Computed values

According to BEEF-vdW, cubic Cu3AsS4 (P-43m) (under biaxial strain of -1% in the (111) plane) has an average volume per atom of 19 Å³ per atom. Measurements on unstrained Cu3AsS4 (Pmn21) find a volume of 18.46 Å³/atom (diffraction).

At the DFT (r2SCAN) level, hexagonal Hf2CuCo3 intermetallic (P6_3/mmc) shows a theoretical density of 11.88 g/cm^3, an avg. NN distance rNN of 2.546 Å, a cell length a of 4.843 Å, a c-axis lattice parameter of 8.218 Å and an average nearest-neighbor distance at the 6-coordinate Cu site of 2.503 Å.

According to r2SCAN+D3(BJ), rhombohedral SrB2PbO6 (R-3) (+3% biaxial strain in (0001), no Poisson relaxation) has a calculated band gap of 2.2 eV.

According to hybrid DFT (HSE06), trigonal Si2Te3 (silicon telluride) (P-31m) (shear strain of +2.25% between the [1-100] and [11-20] directions) has a near-Fermi-level density of states (DOS, window half-width ≈ 0.2 eV) of 0.306 states/eV per atom.

According to PET-OMat-S (machine-learned potential), monoclinic CsKGe2H6 (Pm) (with the lattice vectors of RbKGe2H6) has a Voigt–Reuss–Hill shear modulus of 4.68 GPa, a polycrystalline Young's modulus (Hill) of 12.64 GPa, a Poisson's ratio (Voigt–Reuss–Hill average) of 0.351, a speed of sound (longitudinal, polycrystalline) of 2.667 km/s, a polycrystalline shear wave velocity of 1.277 km/s and a Debye characteristic temperature from elastic data of 161.0 K.

At the DFT (r2SCAN) level, cubic CaLaLiIn intermetallic (P-43m) shows a theoretical density of 4.200 g/cm^3, an avg. NN distance rNN of 3.317 Å and a cell length a of 7.806 Å.

According to hybrid DFT (HSE06), trigonal Ba3Ta2CrO9 (barium tantalum chromium oxide) (P-3m1) (remark: doubtful: it includes the strain energy of another functional's geometry) has an E_f of -2.9 eV per atom.

At the SevenNet-0 (machine-learned potential) level, Nb2Co (P-3m1) (-3% biaxial strain in the (0001) plane) shows an average volume per atom of 16 Å³ per atom.

According to DFT-PBEsol, tetragonal Li2TlGaSe4 (lithium thallium gallium selenide) (I-42m) (shear strain of +4.5% between the [001] and [110] directions) has a hole effective mass mh* harmonically averaged over directions of 0.310 m₀, an elastic strain energy of 2.358 meV/atom and a shearing stress of 0.677 GPa.

According to LMBJ, orthorhombic InAlS2Se (Cmc2_1) (+3% biaxial strain in (010), no Poisson relaxation) has an electron effective mass of 0.42 m₀.

According to PET-OMat-S (machine-learned potential), tetragonal Ti2FePd9 intermetallic (P4/mmm) (remark: without LO-TO splitting) has a highest-frequency Γ mode without LO–TO splitting of 226 cm⁻¹.

According to MACE-MPA-0 (machine-learned potential), trigonal CaMg2Hf9C3 (calcium magnesium hafnium carbide) (P-3m1) has a Voigt–Reuss–Hill shear modulus of 63.87 GPa, a polycrystalline Young's modulus (Hill) of 164.9 GPa, an elastic modulus C11 of 215.7 GPa, an elastic modulus C12 of 88.49 GPa, an elastic modulus C13 of 88.70 GPa and an elastic modulus C33 of 218.1 GPa.

At the DFT (r2SCAN) level, trigonal HfMo3W2N6 (hafnium molybdenum tungsten nitride) (P3m1) shows a near-Fermi-level density of states (DOS, window half-width ≈ 0.4 eV) of 0.381 states/eV per atom.

At the DFT (r2SCAN) level, TiNb3B4 (Pmm2) shows a near-Fermi-level density of states (DOS, window half-width ≈ 0.2 eV) of 0.265 states/eV per atom, a Voigt–Reuss–Hill shear modulus of 206.6 GPa, a polycrystalline Young's modulus (Hill) of 489.3 GPa, a Poisson's ratio (Voigt–Reuss–Hill average) of 0.184, a speed of sound (longitudinal, polycrystalline) of 8.825 km/s and a polycrystalline shear wave velocity of 5.490 km/s.

At the DFT (r2SCAN) level, rhombohedral AgSbTe2 (silver antimony telluride) (R-3m) shows an average volume per atom of 28 Å³ per atom. When AgSbTe2 (P4/mmm) is measured, the volume is 27.91 Å³/atom (293 K, diffraction).

At the HSEsol level, Pt4Co4Ga (I4/mmm) shows a calculated band gap of 0.0 eV.